DFT results

[r²SCAN] Sc3CdO (space group Pm-3m): ρ = 5.04 g cm⁻³, signed distance to the hull of all other phases (positive above) = -67 meV per atom, atomization energy per atom = 4.72 eV/atom, density of states at the Fermi level = 0.45 per eV per atom
[rev-vdW-DF2] Cl1 Hg1 I1 (space group Pmmn): calculated VBM–CBM gap = 0.8 eV
[optB86b-vdW] As4 I1 Na1 O6 (space group P6/mmm): ΔHf = -1.3 eV/atom
[G0W0@r²SCAN] indium gallium zinc oxide (ZnInGaO4) (space group R3m): smallest vertical quasi-particle gap at the G₀W₀ level with an r²SCAN reference = 3.48 eV, difference between the direct and fundamental band gaps (G0W0 from r2SCAN) = 0.00 eV; vs observed: ZnInGaO4 (R-3m): band gap 3.27 eV (powder, optical gap)
[r²SCAN+rVV10] vacancy-ordered double perovskite cesium hexabromoplatinate: volume per atom = 33 A^3/atom
[r²SCAN+rVV10] La1 Na1 Se4 Si1 (space group P21): volume per atom = 27 A^3/atom
[HSE06, with the vacuum from r²SCAN+rVV10] F2 Te1 Th1 (space group P21/m), (100) surface plane: ionisation energy calculated with HSE06 = 4.86 eV, hybrid-functional (HSE06) electron affinity at the most stable facet = 2.47 eV
[PET-OMat, on slabs that it relaxed and DFT didn't] AcS (space group Fm-3m): average surface energy of the equilibrium crystal shape from slabs relaxed only with a machine-learning potential = 0.47 J m⁻², fraction of the equilibrium crystal shape covered by its dominant {hkl} family, from slabs relaxed only with a machine-learning potential = 100 %, flatness of the Wulff construction from ML-relaxed slabs without DFT relaxation = 1, Wulff shape elongation (slabs relaxed with an MLIP only) = 1, Wulff shape sphericity from slabs relaxed only with a machine-learned potential = 0.81
[PBEsol] Si: the Si(001) surface with 1 B and 3 Ge added, and 1 Si removed, structure af104d: E_rel (start = 0) = -1.71 eV
[r²SCAN] cesium hexafluoroiodate(V) (CsIF6) (space group R-3): hole effective mass in the heaviest direction = 18.45 mₑ, separation ΔE between the top valence band and the next lower band at the hole band edge = 2.37 eV, minimum energy separation to the next conduction band for states near the CBM = 0.07 eV, closest approach in energy of the top valence band to the next lower band around the VBM = 2.24 eV
[r²SCAN+rVV10] NiInAsO6 (space group P-31c): ρ = 6.26 g cm⁻³, signed distance to the hull of all other phases (positive above) = -34 meV per atom, atomization energy per atom = 4.53 eV/atom
[r²SCAN] Heusler Au2ZrIn (space group Fm-3m): volume per atom = 19 A^3/atom; vs observed: volume 19.05 Å³/atom (diffraction)